DFT results

DFT-PBE run on MnCoS2 in No. 164 finished: magnetic moment = 0.6 μB per atom
DFT (r2SCAN) run on Ag3AsSe4 in No. 121, Hg_Ag center (site 1 of 2), on 1 of 12 sublattice sites finished: unit-cell parameter a = 6.031 Å, lattice parameter c = 11.61 Å, mean distance between the dopant and its 4 nearest neighbours = 2.686 Å, relative variation of the volume per atom = 1.057 %
DFT (r2SCAN) run on ordered TiSi0.625Ge0.375 in No. 10, Vac_Si⁰ center (site 4 of 4), 32-atom supercell, elemental reference states finished: E_form = 2.0 eV
PET-MAD-S 1.6+D3(BJ) (machine-learned potential) run on SnPtS2Se2 in No. 6 finished: lowest zone-center optical phonon frequency (negative if imaginary) = 90.89 1/cm
hybrid DFT (HSE06) run on wurtzite InP in P63mc finished: calculated minimum direct band gap = 1.568 eV; vs lab value: InP (P63mc): band gap 1.42 eV (nanostructure, 300 K, photoluminescence)
DFT (r2SCAN) run on B2 PdMn, Pt_Mn center, on 1 of 16 sublattice sites finished: DOS near EF (about ±0.4 eV) = 0.444 states/eV per atom, spin polarization around the Fermi energy = 1.97 %, net μ_spin per cell = 4.761 Bohr magnetons, maximum spin magnetic moment on a single atom = 4.192 Bohr magnetons
DFT-PBE run on LuYTa2O8 in No. 3, Vac_Ta⁰ center (site 2 of 2), calculated in a cell of 24 atoms finished: average outward relaxation of the first-neighbor shell around the defect = 0.380 Å, maximum host-atom displacement = 0.978 Å
DFT-PBEsol run on beta-Si3N4 in No. 176, O_N center (site 1 of 2), on 1 of 16 sublattice sites finished: energy of substitution = 1.1 eV
MS2 run on TiN in No. 187 finished: DOS near EF (about ±0.4 eV) = 0.500 states/eV per atom, spin polarization around the Fermi energy = 27.94 %, maximum spin magnetic moment on a single atom = 0.535 Bohr magnetons
PET-MAD-S 1.6 (machine-learned potential) run on ordered Cs0.25Rb0.75Au in No. 123 finished: compression modulus = 15 GPa
DFT (LDA) run on ordered Hf0.5Zr0.5 in No. 187, (11-20) surface plane, 16.1 Å thick film (remark: doubtful: it includes the strain energy of another functional's geometry) finished: surface energy σ = 2.1 J/m2
DFT (r2SCAN) run on LiAg2 in No. 164, (0001) surface plane, 20.6 Å thick film finished: calculated electronic band gap = 0.0 eV